First-principles data

NaClO2·3H2O (space group #2)
functional: r2SCAN+rVV10
volume per atom: 9.9 A^3/atom
observed: volume = 10.80 Å³/atom (diffraction)

trigonal GST-427
functional: r2SCAN+rVV10
basal-plane hole effective mass: 0.052 m_e
hole effective mass along c: 1.3 m_e

SnSiF6 (space group #15)
functional: r2SCAN
electron effective mass: 0.87 m_e

Mg3Rh4Ge (space group #139)
functional: r2SCAN
interband part of Im ε(ω) at a photon energy of 3 eV: 10
interband part of Im ε(ω) at a photon energy of 5 eV: 7.3

Na2CuH3 (space group #64)
functional: HSE06
theoretical minimum direct band gap: 3.76 eV
theoretical fundamental gap including spin–orbit effects: 3.64 eV

Ho6Mn23 (space group #225)
functional: r2SCAN
average volume of holmium atoms by Bader partitioning: 19.5 Å3
average volume of manganese atoms by Bader partitioning: 17.0 Å3

Al3AsTe3 (space group #8)
functional: HSE06
theoretical minimum direct band gap: 1.31 eV
theoretical fundamental gap including spin–orbit effects: 1.14 eV
theoretical lowest direct energy gap with spin–orbit effects: 1.26 eV

Y3AuAl3Ge2 (space group #189)
functional: r2SCAN
shortest Au–Al distance: 2.69 Å
shortest Al–Ge distance: 2.76 Å
shortest Y–Au distance: 2.92 Å

C8H19N2O2PS2 (space group #2)
functional: r2SCAN+rVV10
electron effective mass along a direction 5° from [10−1]: 5.1 m_e
effective electron mass at 5° to the b* axis: 12 m_e
electron effective mass along a direction 15° from [101]: 21 m_e

La5Rh3Al2 (space group #199)
functional: r2SCAN
bulk modulus K: 68 GPa

C12H15IO6 (space group #4)
functional: r2SCAN+rVV10
theoretical minimum direct band gap: 4.02 eV
theoretical fundamental gap including spin–orbit effects: 3.76 eV

FrOH·H2O (space group Amm2)
functional: r2SCAN
average volume of francium atoms by Bader partitioning: 39.6 Å3
average volume of oxygen atoms by Bader partitioning: 18.2 Å3
average volume of hydrogen atoms by Bader partitioning: 1.6 Å3

YCrIn5 (space group #123)
functional: r2SCAN
magnetization: 0.25 T
spin polarization of the density of states at the Fermi level: -9 %

Mn3PtN antiperovskite
functional: r2SCAN
remark: metallic, and in good metals electrons carry most of the heat
κ_e at 300 K (Wiedemann–Franz, PBEsol): 6.1 W/m·K
B/G ratio: 1.61
v_l: 5.11 km/s
transverse wave speed c_T: 2.97 km/s
average acoustic velocity: 3.30 km/s
T_Debye: 421 K
theoretical minimum κ_L: 1.1 W/m·K

SrLaZn4 (space group #191)
functional: r2SCAN
worst-axis resistivity scaling figure of merit ρ_0 × λ: 22.1 ×10⁻¹⁶ Ω m²

Ti3V3Pd2 (space group #25)
functional: r2SCAN
11 component of the elastic stiffness tensor in Voigt notation: 253 GPa
12 component of the elastic stiffness tensor in Voigt notation: 86.9 GPa
13 component of the elastic stiffness tensor in Voigt notation: 111 GPa
22 component of the elastic stiffness tensor in Voigt notation: 286 GPa
23 component of the elastic stiffness tensor in Voigt notation: 91.4 GPa
33 component of the elastic stiffness tensor in Voigt notation: 267 GPa